DFT results

Calculations on the BaPdCl₄ (010) surface in #60 (film thickness 12.4 Å) with HSE06 hybrid DFT yield a computed minimum direct band gap of 3.203 eV. With HSE06 hybrid DFT, we obtain for NaBTiO₄ in #82 a computed minimum direct band gap of 6.031 eV. With HSEsol, we obtain for Bi₄Sb₂Se₄Te₅ in #8 a computed minimum direct band gap of 0.662 eV. Calculations on GeSiO₄ in #65 with evGW0@r2SCAN yield a computed minimum direct band gap of 6.427 eV. Calculations on the CuAlSeTe (010) surface in #9 (film thickness 12.2 Å) with HISS yield a computed minimum direct band gap of 2.796 eV. With GW (G0W0 from PBEsol), we obtain for InGaAlP3 in Cc a computed minimum direct band gap of 2.370 eV. With HSE06 hybrid DFT, we obtain for the CaO₂ (100) surface in #33 (film thickness 14.0 Å) a computed minimum direct band gap of 3.905 eV. Calculations on MgSiPAs in Cc with DFT-LDA yield a computed minimum direct band gap of 1.130 eV. As measured, BaSF (C2/m) has a band gap of 2.7 eV (optical reflectance). With HSE12s, we obtain for BaSF in C2/m a computed minimum direct band gap of 3.724 eV. In the lab, bulk Bi2Se2Te (alloy, R-3m) shows a band gap of 0.25 eV (ARPES at 10-80 K). With evGW0@PBEsol, we obtain for a sheet of Bi2Se2Te in R3m (1 layer) a computed minimum direct band gap of 1.862 eV. With DFT-LDA, we obtain for In₃GaSe₃S in #26 a computed minimum direct band gap of 0.457 eV. With r2SCAN meta-GGA, we obtain for the (010) surface of InGa3AlSb5 in Cm (8.8 Å film) a computed minimum direct band gap of 0.925 eV. Calculations on a slab cut parallel to the (100) plane of Cd₃Zn₂S₅ (thickness ≈ 8 Å, indexed as {110} in the underlying cubic cell) with HSE06 hybrid DFT yield a computed minimum direct band gap of 2.988 eV. Calculations on AgAuS₂ in #12 with HSE06 hybrid DFT yield a computed minimum direct band gap of 1.613 eV. Calculations on Cu2AlBSe4 in I-4 with r2SCAN meta-GGA yield a computed minimum direct band gap of 1.829 eV. With GGA-PBEsol, we obtain for a slab cut parallel to the (100) plane of Li₅CuO₄ (thickness: approx. 10 Å, indexing: ordered cell) a computed minimum direct band gap of 1.114 eV.